Ca$_3$Mg$_4$Si$_4$ in Immm, no. 71 | DFT (PBEsol) | ΔH$_f$ -0.40 eV per atom
Ca$_2$Sc$_3$CO$_4$ in I4/mmm, no. 139, without spin polarization | DFT (r2SCAN) | ΔH$_f$ -2.76 eV per atom
Li$_4$Re$_4$O$_7$SeF$_{16}$ in Pm, no. 6 | hybrid DFT (HSE06) | theoretical VBM–CBM gap 2.25 eV
Rb2Ba5Au10Sn2 in R-3m, no spin | DFT (PBE) | V/N 33.9 Å3/atom
(211)-oriented CsCl-type OsSi surface | DFT (r2SCAN) | electron work function 4.99 eV
BPSe4 in I-4, Be on B's site | a hydrogen-like model (on r²SCAN+rVV10's band mass) (remark: a hydrogen-like estimate) | dopant acceptor ionization energy E$_A$ − E$_V$ 0.08 eV | depth of the defect's deepest level from the nearer band edge 0.08 eV
Th$_2$Ni$_2$In in P4/mbm, no. 127 | r²SCAN+rVV10 | V/N 21.3 Å3/atom
V Σ5(310) with N | DFT (PBE) | grain boundary energy (GBE) 0.834 J/m^2 | grain boundary segregation energy -0.574 eV per solute | solute embrittlement potency (EP) -0.220 eV per solute | energy of segregation of the least tightly bound solute -0.574 eV
(10$\bar{1}$4)-oriented calcite-type GaBO$_3$ surface | DFT (r2SCAN) | γ$_{surf}$ 0.87 J/m^2
PbP$_2$O$_7$ in R$\bar{3}$, no. 148 | r²SCAN+rVV10 | crystal density 4.50 g/cm³ | energy above the lowest-energy combination of other phases 40 meV atom⁻¹ | cohesive energy (E$_{coh}$) 4.98 eV per atom
fluorite-type PbF$_2$ | DFT (r2SCAN) | V/N 17.3 Å3/atom [experiment: volume = 18.02 Å³/atom (diffraction)]
K$_3$GdO$_3$ in C2/m, no. 12 | DFT (r2SCAN) | net magnetic moment μ 0.00 μB per atom